Computed values

When orthorhombic Ca3CdF8 [Cmmm, #65] (under uniaxial strain of -3% in the [001] direction) is calculated with PBE+D3(BJ), the theoretical lowest direct bandgap is 5.113 eV.
We ran HSE06@PBE on trigonal ordered InTe0.5Se0.25S0.25 [P3m1, #156] ((0001) biaxial strain, ε = +1.5%) and found that its theoretical lowest direct bandgap is 0.291 eV.
We ran r²SCAN+rVV10 on trigonal HfSSe [P3m1, #156] and found that its theoretical lowest direct bandgap is 1.310 eV.
When trigonal Cu2InScO4 [P-3m1, #164] is calculated with HSEsol, the theoretical lowest direct bandgap is 3.019 eV.
In experiments on GaP (P63mc), the band gap is 2.19 eV (nanostructure, film, 10 K, photoluminescence excitation). We ran AM05 on wurtzite gallium(III) phosphide and found that its theoretical lowest direct bandgap is 1.308 eV.
We ran PBE on rhombohedral ScInGa2O6 [R3, #146] and found that its theoretical lowest direct bandgap is 2.984 eV.
Experiment gives WSSe (alloy, P63/mmc) an optical gap of 1.77 eV (1 layer, micro-photoluminescence peak). When rhombohedral WSSe [R3m, #160] is calculated with GW (G₀W₀@PBE), the theoretical lowest direct bandgap is 2.244 eV.
We ran PBEsol on YScIn2N4 [R-3m] and found that its theoretical lowest direct bandgap is 1.919 eV.
When CuPt-ordered Ga0.5Al0.5As (under uniaxial strain of +3.6% in the [0001] direction) is calculated with WC, the theoretical lowest direct bandgap is 0.538 eV.
When orthorhombic ordered W0.5Mo0.5O3 [Cmm2, #35] is calculated with rSCAN, the theoretical lowest direct bandgap is 1.359 eV.
We ran PBE+D3 on rhombohedral Bi3SbTe6 [R3m, #160] ((0001) biaxial strain, ε = -0.8%) and found that its theoretical lowest direct bandgap is 0.202 eV.
We ran PBE0@PBE on trigonal ordered Zn0.5Cd0.5Se0.5Te0.5 [P3m1, #156] and found that its theoretical lowest direct bandgap is 2.290 eV.
When CuGaAsBr [I212121] is calculated with HSE06, the theoretical lowest direct bandgap is 1.199 eV.
When trigonal SnBi2Sb2Te7 [P3m1, #156] is calculated with PBE0@PBE (remark: doubtful: the step to a band edge, which was taken from another method's bands, may not hold here), the theoretical lowest direct bandgap is 0.777 eV.
We ran PBE0 on cubic NaAgO [F-43m, #216] and found that its theoretical lowest direct bandgap is 0.845 eV.
We ran HSE06@PBE on Ge3Si3N8 [P-6] (+1.5% biaxial strain in the (0001) plane, other dimensions held) and found that its theoretical lowest direct bandgap is 4.094 eV.
When trigonal Al2NP [P3m1, #156] is calculated with HSE06, the theoretical lowest direct bandgap is 0.243 eV.
We ran PBEsol on tetragonal SnSi2 [I-4m2, #119] and found that its theoretical lowest direct bandgap is 0.268 eV.
In the lab, unstrained BaTiO3 (tetragonal, P4mm) shows a smallest direct gap of 3.13 eV (single crystal, 298 K, from k^2 extrapolation, optical absorption edge). We ran r2SCAN on tetragonal BaTiO3 [P4mm] (-0.5% biaxial strain in the (100) plane) and found that its theoretical lowest direct bandgap is 2.679 eV.
We ran PBE0+D3(BJ) on CaSrTi2O6 [Pmm2] (on the lattice of CaSrHf2O6) and found that its theoretical lowest direct bandgap is 4.540 eV.
When SrCaHfZrO6 [F-43m] is calculated with MS2, the theoretical lowest direct bandgap is 3.846 eV.
When trigonal YSc2N3 [P-3m1, #164] (under uniaxial strain of -1.6% in the [1-100] direction) is calculated with HSE06 (remark: doubtful: the step to a band edge, which was taken from another method's bands, may not hold here), the theoretical lowest direct bandgap is 1.756 eV.
We ran HSE06@PBE on orthorhombic Te2MoO9 [Cmmm, #65] and found that its theoretical lowest direct bandgap is 2.677 eV.
When GaAlB2N4 [Amm2] (+2% uniaxial strain along [100]) is calculated with r2SCAN, the theoretical lowest direct bandgap is 3.661 eV.
In experiments on In0.5Ga0.5N (alloy, wurtzite, P63mc), the band gap is 1.75 eV (film, 295 K, optical absorption). We ran r2SCAN on trigonal ordered In0.5Ga0.5N [P3m1, #156] and found that its theoretical lowest direct bandgap is 0.541 eV.
We ran PBE on TaVO5 [Pm] and found that its theoretical lowest direct bandgap is 1.350 eV.
We ran GLLB-SC on Sc2AlIn3N6 [P1] and found that its theoretical lowest direct bandgap is 2.968 eV.
When monoclinic ordered CsGeBr1.5I1.5 [Cm, #8] is calculated with HSE06@PBE, the theoretical lowest direct bandgap is 0.854 eV.
When tetragonal ordered KTa0.5Nb0.5O3 [P4/mmm, #123] (shear strain of +1.5% between the [110] and [001] directions) is calculated with HSE06@PBE, the theoretical lowest direct bandgap is 3.850 eV.
We ran HSE06@PBE on trigonal CdGe2I6 [P-3m1, #164] and found that its theoretical lowest direct bandgap is 2.741 eV.
When monoclinic AgP2 (silver diphosphide) [P21/c, #14] (shear strain of +3% between the [001] and [010] directions) is calculated with optB88-vdW, the theoretical lowest direct bandgap is 0.675 eV.
When tetragonal ordered Sn0.0625Si0.4375Ge0.5 [P-4m2, #115] (shear strain of +4.5% between the [001] and [100] directions) is calculated with B3LYP, the theoretical lowest direct bandgap is 1.358 eV.